Simulation summary

| Compound | Symmetry | Case | measured | Method | Remark | Result |
|---|---|---|---|---|---|---|
| Cu2CdSiSe2Te2 | Fmm2 | - | - | TM | - | harmonic mean of the directional hole effective masses 0.249 m₀ |
| Rb<sub>2</sub>InH<sub>5</sub> | P4/mmm | lattice fixed to that of K<sub>2</sub>InH<sub>5</sub> | - | PET-OMAD-S (machine-learned potential) | - | bulk modulus B 23 GPa |
| Hf2SnGeO8 | Cmmm | - | - | SG4 | - | harmonic mean of the directional hole effective masses 1.740 m₀; G<sub>VRH</sub> 105.6 GPa; Young's modulus (Voigt–Reuss–Hill average) 272.5 GPa; Voigt-Reuss-Hill Poisson ratio ν<sub>VRH</sub> 0.290; polycrystalline longitudinal sound velocity 6.644 km/s |
| MgCu<sub>2</sub>SiS<sub>4</sub> | I-42m | - | - | N12 | without LO-TO splitting | highest phonon wavenumber at q = 0 (without LO–TO splitting) 514 cm⁻¹ |
| WNi<sub>3</sub> | Pm-3n | - | - | PBEsol | - | mean atomic volume 11.7 Å^3/atom |
| CdMg7S6Se2 | P3m1 | +2% biaxial strain in the (0001) plane | - | MS0 | - | CBM effective mass 0.33 m₀ |
| ZrSn<sub>2</sub>S<sub>6</sub> | P-31c | - | - | rev-vdW-DF2 | - | mean atomic volume 23.2 Å^3/atom |
| C18H12N2O2 | P-1 | - | C18H12N2O2 (P-1): optical gap = 2.1 eV (film, UV-Vis absorption onset) | LDA | - | theoretical bandgap energy 1.13 eV |